With LDA, we obtain for Cu4IrTi (space group F-43m, cubic) ((001) biaxial strain, ε = +1.2%) a cell volume per atom of 12.1 Å³ per atom. With HSE06, we obtain for AlPt2Y (space group P63/mmc, hexagonal) a frequency of the lowest Γ-point optical mode (negative values denote imaginary frequencies) of 66.34 cm-1. With PBEsol+DMFT, we obtain for RhCo2Cu2Al (space group Imm2) a largest lasting magnetic moment of any d shell in the paramagnetic regime of 1.131 Bohr magnetons, an instantaneous d-shell moment (maximum over sites) of 1.684 Bohr magnetons and a quasiparticle mass enhancement factor m*/mb of 2.926. With r²SCAN+rVV10, we obtain for CS2 (space group P42/mnm) (+2.25% biaxial strain in the (001) plane) (remark: doubtful) an effective mass of electrons of 1.43 m_e. With r2SCAN, we obtain for Sc3YN2 (space group P63/mmc) (at 6 GPa) a cell volume per atom of 16.0 Å³ per atom. Calculations on magnesium metagermanate (MgGeO3) (space group P4mm, tetragonal) (fixed MgTiO3 cell) with r²SCAN+D3(BJ) yield a calculated smallest valence-to-conduction band gap at the same k-point of 1.552 eV. Measurements on unstrained MgGeO3 (Pbca) find an optical gap of 5.68 eV (polycrystal, 295 K, diffuse reflectance). With PBEsol, we obtain for Al2MgCo4Mn (space group Pmmm, orthorhombic) a K0 of 173 GPa. With MACE-MPA-0 (machine-learned potential), we obtain for TaSbRh6 (space group P4/mmm, tetragonal) (uniaxial ε_[110] = -3.6%, ε⊥ = 0) an E(ε) − E(0) of 29.31 meV atom⁻¹ and a uniaxial stress (+ tensile, − compressive) of -18.50 GPa.